With PET-OMat-S (machine-learned potential), we obtain for the (110) surface of MoNiSi (F-43m) (5.9 Å film) a surface energy of 1.66 J/m². Calculations on a (10-10)-oriented wurtzite aluminium nitride surface (P6<sub>3</sub>mc) (film thickness 5.4 Å) with HSE06+D3(BJ) yield a theoretical smallest direct gap of 3.841 eV. When bulk AlN (P63mc) is measured, the band gap is 6.19 eV (7 K). Calculations on a (0001)-oriented alpha-titanium surface (P6<sub>3</sub>/mmc) (film thickness 11.5 Å) with GGA-PBEsol yield a work function of 4.55 eV. In experiments on it, the work function is 4.45 eV ((0001) face). Calculations on a (1 0 0)-oriented LiAgF<sub>2</sub> surface (Pmn2<sub>1</sub>) (film thickness 7.8 Å) with GGA-PBEsol yield an ionization potential of 5.91 eV. Calculations on a (110) film of SiS<sub>2</sub> (silicon(IV) sulfide) (around 14 angstroms thick, outermost sulfur swapped out for selenium) with GGA-PBE yield an electron affinity of 4.21 eV. With GGA-PBEsol, we obtain for a sheet of HAlSO a mean in-plane Young's modulus of the sheet of 147.7 N/m. With r²SCAN, we obtain for Nb<sub>Ir</sub> in IrS<sub>2</sub> (iridium disulphide) (Pa-3) (on 1 of 8 sublattice sites) (remark: doubtful) a density of states within about 0.4 eV of the Fermi level of 0.327 states/eV per atom. Calculations on V<sub>Si</sub>[0] (site 2 of 4) in ordered Hf<sub>0.5</sub>Ti<sub>0.5</sub>Si<sub>2</sub> (Amm2) (30-atom supercell, referenced to the pure elements) with GGA-PBE (remark: doubtful: it includes the strain energy of another functional's geometry) yield a defect formation energy of 0.57 eV. Calculations on a (0 1 0)-oriented GeZrO<sub>4</sub> surface (Cmmm) (film thickness 13.4 Å) with rigid-ion Morse (force field) yield a surface energy of 2.14 J/m². Calculations on VPd<sub>3</sub>Ni<sub>2</sub>Si<sub>3</sub> (Amm2) with SCAN yield a density of states within about 0.4 eV of the Fermi level of 0.501 states/eV per atom, a spin polarisation near the Fermi level of -11.08 % and a largest spin moment on one atom of 1.806 μB. Calculations on a (11-20)-oriented ordered GaP<sub>0.5</sub>Sb<sub>0.5</sub> surface (R-3m) (film thickness 5.6 Å) with RPBE+D3 yield a density of states within about 0.2 eV of the Fermi level of 0.578 states/eV per atom. Calculations on a (1 1 0)-oriented Cs<sub>2</sub>PdF<sub>6</sub> surface (Fm-3m) (film thickness 6.3 Å) with GGA-PBE (remark: doubtful: it includes the strain energy of another functional's geometry) yield a surface energy of 0.17 J/m². With GGA-PBEsol, we obtain for B<sub>C</sub> in alpha-cristobalite-like carbon dioxide (doped with 25% boron) a lattice constant a of 4.132 Å, a lattice constant c of 5.574 Å, a mean distance from the doped site to its 4 nearest neighbours of 1.462 Å and a change in volume per atom of 5.018 %. Calculations on a (1 0 0)-oriented PdPb<sub>2</sub>Sn<sub>2</sub> surface (P2/c) (film thickness 18.1 Å) with PET-MAD-S 1.6 (machine-learned potential) yield a surface energy of 0.32 J/m². With HSE, we obtain for YScAlInN<sub>4</sub> (Pmm2) a theoretical band gap of 2.38 eV. Calculations on a (1 0 0)-oriented Ta<sub>5</sub>Nb surface (P2/m) (film thickness 11.4 Å) with GGA-PBE yield a density of states within about 0.2 eV of the Fermi level of 1.102 states/eV per atom.